CdI2-type tin diselenide by HSE06 => calculated widest band gap in the vicinity of the Fermi level 1.296 eV, calculated E_gap (HOMO-LUMO) 1.296 eV; vs measured: band gap 1.0 eV
VB3 in C2/m, no. 12 by HSEsol => atomic volume 7.5 Å³ per atom
InSbSe3 in P3m1, no. 156, 2D form, 3 ML by N12-SX (remark: doubtful) => E_vac − E_CBM 4.08 eV
Zr5RuFe4 in P4/mmm, no. 123, (110) surface, 4.5 Å thick film by PBEsol => DOS within ~0.2 eV of E_F 1.277 states/eV per atom, spin polarisation in the vicinity of the Fermi level -42.57 %, largest atomic spin magnetic moment 1.549 Bohr magnetons
ZnAl2GeN4 in I-42m, no. 121, sulfur on the nitrogen site (S(N)), site fraction 1/20 by PBEsol => calculated widest band gap in the vicinity of the Fermi level 2.524 eV, calculated E_gap (HOMO-LUMO) 0.000 eV
rock-salt neodymium nitride, (110) surface, 8.8 Å thick film by PBEsol => DOS within ~0.2 eV of E_F 2.571 states/eV per atom, spin polarisation in the vicinity of the Fermi level 99.19 %, largest atomic spin magnetic moment 3.052 Bohr magnetons
Mo2Co5Rh in Amm2, no. 38 by r2SCAN => DOS within ~0.4 eV of E_F 0.694 states/eV per atom, spin polarisation in the vicinity of the Fermi level 6.03 %, largest atomic spin magnetic moment 0.952 Bohr magnetons
Sn3Ge8Si in P3m1, no. 156, gallium on the silicon site (Ga(Si)), site fraction 1/4 by r2SCAN => cell parameter a 4.139 Å, lattice parameter c 20.66 Å, doped-site bond distance d_avg, averaged over the 4 nearest neighbours 2.483 Å, relative variation of the volume per atom 0.008 %
ordered Rb0.5Cs0.5Au2P in F222, no. 22 by PET-OMAD-S (machine-learned potential) => atomic volume 31.2 Å³ per atom
Ag2S3 in Fdd2, no. 43, (100) surface, 9.0 Å thick film by r2SCAN+D4 => surface energy per unit area 0.50 J m-2
Hf6CN5 in C2/m, no. 12 by MACE-MPA-0 (machine-learned potential) => modulus of rigidity (Hill average) 150.9 GPa, polycrystalline Young's modulus (Hill) 383.4 GPa, isotropic Poisson ratio (VRH) 0.271, polycrystalline longitudinal sound velocity 5.940 km s⁻¹, polycrystalline transverse sound velocity 3.332 km s⁻¹, Debye temperature Θ_D from the average sound velocity 485.8 K
MoPd9Ag2 in P4/mmm, no. 123, cadmium on the silver site (Cd(Ag)), site fraction 1/4 by HSE06 => energy of substitution -1.28 eV
HfTaNbC3 in P3m1, neutral O interstitial, 48-atom cell by r2SCAN => DOS within ~0.4 eV of E_F 0.350 states/eV per atom
ordered Ba0.5Sr0.5PtGa in P-3m1, no. 164 by PBEsol => calculated bandgap 0.00 eV
ordered InAs0.125P0.25Sb0.625 in Cm, no. 8 by PBEsol => formation enthalpy -0.09 eV/atom
scandium(III) telluride (Sc2Te3) in C2/m, no. 12 by PET-MAD-S 1.6 (machine-learned potential) => atomic volume 30.2 Å³ per atom; vs measured: Sc2Te3 (Fddd): volume 29.41 Å³/atom (298 K, diffraction)
Mg3VRh4 in R-3m, Fe substituting for Rh (next to 7 Mg, 6 Rh and 1 V), 1 in 16 by r2SCAN+rVV10 => energy of substitution 2.42 eV
Ti4CO in I41md by SevenNet-0 (machine-learned potential) => formation enthalpy -1.23 eV/atom
nickel metasilicate (NiSiO3) in C2/c, no. 15, (001) surface, 4.9 Å thick film by BEEF-vdW (remark: doubtful: the cells may differ in a second way, such as a distortion that only some of them made, so their differences needn't come from the stated change) => calculated bandgap 0.00 eV
ZrTi2SnS8 in P2/m, neutral Sn-on-Ti antisite (site 2 of 2), 24-atom cell by r2SCAN+D3(BJ) => average outward movement of the atoms coordinating the defect site 0.095 Å, greatest distance moved by any host atom 0.095 Å
ordered Ta0.5Nb0.5C in P31m, no. 157, neutral niobium interstitial (Nb(i)), supercell of 36 atoms by PBEsol => DOS within ~0.4 eV of E_F 0.479 states/eV per atom
copper(II) tetracyanoborate (CuB2C8N8), 2D form by HSE06 => cell parameter a 7.188 Å, b lattice parameter 13.30 Å, z_max − z_min of the atomic positions 9.871 Å
Hf4SnC2As in P-6m2, no. 187, neutral hafnium-site vacancy (V(Hf)) (site 1 of 2), supercell of 32 atoms by r2SCAN => DOS within ~0.4 eV of E_F 0.381 states/eV per atom
TiV8Mo3 in P3m1, no. 156, manganese on the vanadium site (Mn(V)) (site 1 of 4), site fraction 1/24 by PBEsol => energy of substitution -0.57 eV
La2NiCuO6 in R-3, (11-20) surface, 8.2 Å film by PET-OMat-S (machine-learned potential) => surface energy per unit area 0.78 J m-2
CaYO4 in Cm, no. 8, phosphorus on the oxygen site (P(O)) (site 2 of 4), x_P = 6.25% by r2SCAN+SOC => DOS within ~0.4 eV of E_F 0.485 states/eV per atom
ordered Li2Mg0.5Cd0.5CoN2 in Pm, no. 6 by r2SCAN (remark: not the ground state) => atomic volume 10.3 Å³ per atom
Hg2OCl in P-1, S substituting for O, 1 in 8 by r2SCAN => cell parameter a 6.017 Å, b lattice parameter 6.876 Å, lattice parameter c 9.651 Å, doped-site bond distance d_avg, averaged over the 4 nearest neighbours 2.528 Å, relative variation of the volume per atom 3.168 %
Y3IrPd2Al3 in P-62m, (10-10) surface, 6.0 Å film by PBEsol => electron work function 3.00 eV
lithium oxide (Li2O) in Pnma, no. 62 by PBEsol => atomic volume 7.6 Å³ per atom; vs measured: Li2O (Fm-3m): volume 8.26 Å³/atom (diffraction)
SnSi3CGe3 in Amm2, no. 38 by BEEF-vdW => DOS within ~0.2 eV of E_F 0.238 states/eV per atom
MgLaIr2Ge2 in P-3m1 by r2SCAN => DOS within ~0.4 eV of E_F 0.452 states/eV per atom